revPBE+D3(BJ) predicts that Li3Hg in Fm-3m (-0.8% biaxial strain in the (110) plane) has a density of states N(E) averaged over approximately E_F ± 0.2 eV of 0.407 states/eV per atom and a mean Fermi speed of 8.034 10⁵ m/s.

PBE predicts that C15 LaNi2 in Fd-3m (remark: without LO-TO splitting) has a highest Γ-point phonon frequency of 209 cm-1.

EAM (force field) gives Ni3Fe in C2/m a volume per atom of 11.1 A^3/atom. Experimentally, Ni3Fe (Pm-3m) has a volume of 11.14 Å³/atom (diffraction).

r2SCAN predicts that GeSi₃ in R3m, #160 has an E_f of 0.01 eV/atom.

PET-OMat-S (machine-learned potential) predicts that L12 TiZn₃ in Pm-3m, #221 has a volume per atom of 15.1 A^3/atom. Measurements on it find a volume of 15.20 Å³/atom (diffraction).

r2SCAN predicts that Co₈NbTaTi₂ in R3m, #160 has a density of states N(E) averaged over approximately E_F ± 0.4 eV of 1.294 states/eV per atom.

PBEsol predicts that AlInN₂ in R-3m, #166 has a lowest optical phonon frequency at Γ (imaginary shown as negative) of 184.3 cm-1, an orientationally averaged electronic relative permittivity ε_r,∞ of 7.349, a long-wavelength index of refraction (isotropic average) of 2.711 and a Δn (n_e − n_o) of 0.128.

PBE+U gives Fe₃La₄O₁₀ in I4/mmm, #139 an E_f of -2.87 eV/atom.

PBEsol predicts that GeNi₈Si₇ in Cm, #8 (under biaxial strain of -1.5% in the (001) plane) has a lattice parameter along the a axis of 10.96 Å, a b of 6.586 Å, a unit-cell edge length c of 5.225 Å, a crystal density of 6.508 g/cm³, an avg. NN distance r_NN of 2.268 Å and a d_min(Ni–first shell) of 2.248 Å.

HSE06@PBE predicts that GeSiO4 in Cmmm (+4.5% shear strain between [001] and [010]) has a calculated minimum direct energy gap of 4.595 eV.

PBE predicts that O₇Sc₂SiTi in Cm, #8 (under biaxial strain of -2.4% in the (001) plane) has a volume per atom of 12.3 A^3/atom.

SevenNet-0 (machine-learned potential) gives tantala (Ta₂O₅) in Cmmm, #65 (+4.5% strain along the [100] axis, no transverse cell relaxation) an E_strained − E_unstrained of 27.59 meV atom⁻¹ and an axial stress under uniaxial loading (tensile positive) of 13.22 GPa.

PBEsol gives scandium aluminate (ScAlO₃) in R32, #155 (-2% axial strain in the [0001] direction) a lattice parameter along the a axis of 5.093 Å, a unit-cell edge length c of 13.29 Å, a crystal density of 4.000 g/cm³, an avg. NN distance r_NN of 1.950 Å, a d_min(O–first shell) of 1.909 Å and a maximum first-shell O–neighbour separation r_max of 2.009 Å. In the lab, unstrained ScAlO3 (perovskite, Pnma) shows a density of 4.28 g/cm³.

PET-OMat-S (machine-learned potential) gives Ge₂HfSi₂Ti in F222, #22 (-3% strain along the [100] axis, no transverse cell relaxation) an E_strained − E_unstrained of 12.26 meV atom⁻¹ and an axial stress under uniaxial loading (tensile positive) of -8.482 GPa.

PBE predicts that Au₄BaSb₂ in R-3m, #166 has a crystal density of 10.91 g/cm³, an avg. NN distance r_NN of 2.887 Å, a lattice parameter along the a axis of 4.789 Å, a unit-cell edge length c of 26.87 Å and an average distance from the Sb site to its 4 nearest neighbors of 2.764 Å.

mBJ predicts that O₉Pb₂SrZr₃ in Amm2, #38 has a calculated minimum direct energy gap of 4.438 eV.

r2SCAN gives NbO₆Sr₂Ti in P4/mmm, #123 a volume per atom of 12.6 A^3/atom.

HSEsol predicts that AuCl₃Li₂ in P-3m1, #164 has a calculated bandgap energy of 2.79 eV.

PBE+D3(BJ) predicts that Mo₄SSe₅Te₂ in P3m1, #156 (P3m1 ordering, 12% unlike pairs) has an electron band mass of 0.62 mₑ.

r²SCANh predicts that LiNaTe in P4/nmm, #129 has a calculated minimum direct energy gap of 3.451 eV.

MACE-MPA-0 (machine-learned potential) gives Cs₂RbS₈Ta in I-42m, #121 an E_f of -0.84 eV/atom.

PBE+D3(BJ) predicts that γ-InSe in R3m has a crystal density of 5.487 g/cm³, an avg. NN distance r_NN of 2.662 Å, a lattice parameter along the a axis of 4.038 Å, a unit-cell edge length c of 24.92 Å and a shortest In nearest-neighbor distance of 2.662 Å. In experiments on it, the density is 5.59 g/cm³ (rhombohedral) and a = 4.015 Å (rhombohedral).

GFN1-xTB (tight binding) gives Mo3ReS8 in P-6m2 (+2% uniaxial strain along [11-20], other dimensions held) a density of states N(E) averaged over approximately E_F ± 0.4 eV of 0.198 states/eV per atom, an E_strained − E_unstrained of 2.920 meV atom⁻¹ and an axial stress under uniaxial loading (tensile positive) of 2.614 GPa.

optB86b-vdW gives PbSrTi2O6 in Pmm2 a calculated minimum direct energy gap of 2.872 eV.

PET-OMat-S (machine-learned potential) gives GeSi₅ in P3m1, #156 a bulk modulus of 83 GPa.

PBE gives O₆Pb₂RuTi in Pmm2, #25 (under biaxial strain of +1.6% in the (001) plane) a magnetization M of 0.06 μB/atom.

LDA gives AsB₂N in P3m1, #156 (remark: doubtful) a density of states N(E) averaged over approximately E_F ± 0.4 eV of 0.192 states/eV per atom.

LAK gives BiO₆Sr₂Ta in I4/m, #87 (remark: doubtful: it includes the strain energy of another functional's geometry) an E_f of -2.82 eV/atom.

RPBE predicts that NaLaTi2O6 in I-42m (remark: doubtful: it includes the strain energy of another functional's geometry) has an E_f of -2.85 eV/atom.

HSE06@PBE gives Hf₂O₈SiSn in P-1, #2 a calculated minimum direct energy gap of 4.848 eV.

revTPSS predicts that Fe₃MnNiPt₃ in P2/m, #10 (remark: doubtful: it includes the strain energy of another functional's geometry) has an E_f of -0.19 eV/atom.

r2SCAN predicts that a free-standing 2D crystal of In₂SeTe has an electron band mass of 0.45 mₑ.